[r²SCAN+rVV10] NbNi3Se5 (C2/m): net magnetization = 0.00 Bohr magnetons per atom
[r²SCAN+D4] S6O18 (R-3): volume = 14.2 Å^3/atom [lab value: S6O18 (Pna21): volume 14.49 Å³/atom (diffraction)]
[DFT-r2SCAN] Ta2Mn3Fe (P4/mmm): E_f = 0.04 eV/atom
[r²SCAN+rVV10] ZnSn2Sb2 (Imma): E_f = -0.04 eV/atom
[DFT-r2SCAN] Ba3BiSnO4 (P1): crystal density = 5.87 g/cm³, formation energy with respect to competing phases = 171 meV per atom, cohesive energy = 4.67 eV/atom
[DFT-r2SCAN] TlGaO3 (R-3): E_f = -1.38 eV/atom
[r²SCAN+rVV10] wurtzite AlAs (P63mc): volume = 22.7 Å^3/atom [lab value: AlAs (F-43m): volume 22.67 Å³/atom (diffraction)]
[DFT-r2SCAN] Y4V5Ni3 (R-3m): net magnetization = 0.12 Bohr magnetons per atom
[r²SCAN+rVV10] GeSb2Se5 (Pnma): net magnetization = 0.00 Bohr magnetons per atom
[DFT-r2SCAN] TiO2(321) (I-42d) (remark: may be polar): γ_surf = 0.97 J/m^2 [lab value: TiO2 (rutile, P42/mnm): mean surface energy 2.2 J/m² (anhydrous surface)]
[r²SCAN+rVV10] TiMnAuP (P21/m): volume = 14.2 Å^3/atom
[LAK] LiCaP (Pm): E_f = -1.11 eV/atom
[r²SCAN+rVV10] MgCu2As2 (P-3m1): G-modulus = 26 GPa, E = 71 GPa
[DFT-r2SCAN] NbO(PO4) (P41212), (100) face: ionisation energy = 8.83 eV
[DFT-r2SCAN] TiGa3Si2 (Imm2): net magnetization = 0.00 Bohr magnetons per atom
[DFT-r2SCAN] Mg5Zn2NiTe8 (Imm2): site magnetic moment (max.) = 1.39 μ_B, magnetisation μ0M = 0.00 T, lowest energy among non-FM spin configurations, referenced to FM = -23 meV per magnetic atom
[r²SCAN+rVV10] CrTe (P4/nmm): crystal density = 5.17 g/cm³, cohesive energy = 3.26 eV/atom, total density of states (TDOS) at EF = 0.604 per eV per atom
[DFT-r2SCAN] LaCe2H6 (Immm): net magnetization = 0.00 Bohr magnetons per atom
[DFT-r2SCAN] Cu3InO6 (P21/c): E_f = -0.91 eV/atom
[r²SCAN+rVV10] AgZn2InSe4 (P63mc): crystal density = 6.18 g/cm³, cohesive energy = 3.13 eV/atom
[DFT-r2SCAN] Ca4VO5 (C2/m): net magnetization = 0.00 Bohr magnetons per atom
[r²SCAN+U+rVV10] ThCl4 (P21/c), NM calculation: E_f = -2.48 eV/atom [lab value: ThCl4 (I41/amd): formation enthalpy -1191 kJ/mol (298 K)]
[r²SCAN+rVV10] MoMn3As3 (P4/nmm): volume = 16.1 Å^3/atom
[DFT-r2SCAN] VRuAs (Pnma): net magnetization = 0.00 Bohr magnetons per atom
[DFT-r2SCAN] Sr2Ge2Si (Cmcm): crystal density = 4.47 g/cm³, formation energy with respect to competing phases = 49 meV per atom, cohesive energy = 3.74 eV/atom, total density of states (TDOS) at EF = 0.43 per eV per atom
[DFT-r2SCAN] Fe9Ga7 (Cmmm): E(lowest collinear) − E(spin spiral) = 15.0 meV per magnetic atom
[DFT-r2SCAN] RaAg2Au4 (Pnnm): volume = 22.4 Å^3/atom
[r²SCAN+U] NiHf2O6 (P2/c): magnetisation μ0M = 0.00 T
[r²SCAN+U] V2O3 (Pbcn) (remark: the magnetic order is undecided): net magnetization = 0.80 Bohr magnetons per atom
[r²SCAN+rVV10] Cu2MoTe5 (P-6m2): crystal density = 7.26 g/cm³, formation energy with respect to competing phases = 143 meV per atom, cohesive energy = 3.35 eV/atom, total density of states (TDOS) at EF = 0.77 per eV per atom
[r²SCAN+rVV10] Pd2SnS12 (P-1): crystal density = 3.44 g/cm³, formation energy with respect to competing phases = 64 meV per atom, cohesive energy = 3.46 eV/atom
[r²SCAN+U (U by linear response)] CrSiTe3 (R-3), element: Cr: r²SCAN+U bandgap Eg (U from r²SCAN linear response, no V) = 0.08 eV [lab value: band gap 0.4 eV (layered rhombohedral R-3, single crystal, 300 K, UV-visible absorption)]